compound & space group & system & method & remark & V/N [Å³/atom] & experimental value \\
\hline
C$_{2}$H$_{8}$N$_{2}$ & No. 14 & P = 1 GPa & PET-OMAD-S+D3(BJ) (machine-learned potential) & - & 6 & C2H8N2 (P21/c) at ambient pressure: volume 7.48 Å³/atom (296 K, diffraction) \\
Ba$_{3}$FeTa$_{2}$O$_{9}$ & No. 164 & +1.5% isotropic strain within the (0001) plane & CHGNet 0.3.0 (machine-learned potential) & - & 15 & - \\
Mn$_{2}$MoN & No. 166 & - & PET-OMat-S (machine-learned potential) & not the ground state & 11 & - \\
Cd$_{3}$Zn$_{3}$S$_{2}$Se$_{4}$ & No. 8 & - & Stillinger-Weber (force field) & - & 24 & - \\
V$_{3}$Fe & No. 223 & - & PET-OMat-S (machine-learned potential) & - & 13 & - \\
Nb6Mg3Ag & Amm2 & - & r2SCAN+SOC & - & 19 & - \\
Ti4MoCN2 & P-6m2 & - & MACE-MPA-0 (machine-learned potential) & - & 12 & - \\
ScWNi & No. 74 & - & PBEsol & - & 16 & - \\
AgBiS$_{2}$ & No. 99 & - & PBEsol+D3 & - & 22 & AgBiS2 (P-3m1): volume 22.79 Å³/atom (diffraction) \\
MgZrCuRh & No. 111 & - & r2SCAN & - & 16 & - \\
Li$_{2}$ZnBr$_{2}$I$_{2}$ & No. 1 & under uniaxial strain of -1% in the [010] direction & MACE-MPA-0 (machine-learned potential) & - & 33 & - \\
Tl$_{2}$Se$_{5}$ & No. 12 & - & PBEsol & - & 27 & - \\
SrRh$_{4}$P$_{3}$ & No. 123 & - & PET-OMat-S (machine-learned potential) & - & 17 & - \\
Ge5Si2 & R3m & at 4.5 GPa & SevenNet-l3i5 (machine-learned potential) & - & 21 & - \\
Mg$_{2}$NiAg & No. 225 & - & r2SCAN-L & - & 16 & - \\
Hf$_{3}$SiC & No. 63 & - & PET-OMAD-S (machine-learned potential) & - & 16 & - \\
LuPt$_{5}$ & No. 191 & - & r2SCAN & - & 18 & - \\
TiNi$_{3}$Al$_{5}$ & No. 44 & - & r2SCAN & - & 15 & - \\
Rb$_{3}$AlF$_{6}$ & No. 139 & - & r2SCAN & - & 18 & - \\
cubic quadruple perovskite LaMn$_{7}$O$_{12}$ & - & - & r2SCAN & - & 10 & - \\
Ag$_{9}$Zn & No. 47 & - & HSE06 & - & 17 & - \\
Sr2WAgO6 & C2/m & +1.2% uniaxial strain along [001] & r2SCAN & - & 14 & - \\
Mg$_{2}$Hg$_{3}$Te$_{5}$ & No. 119 & +1.6% isotropic strain within the (001) plane & SevenNet-0 (machine-learned potential) & - & 36 & - \\
HfZr$_{3}$Sb$_{2}$P$_{2}$ & No. 156 & - & PET-OMAD-S (machine-learned potential) & - & 20 & - \\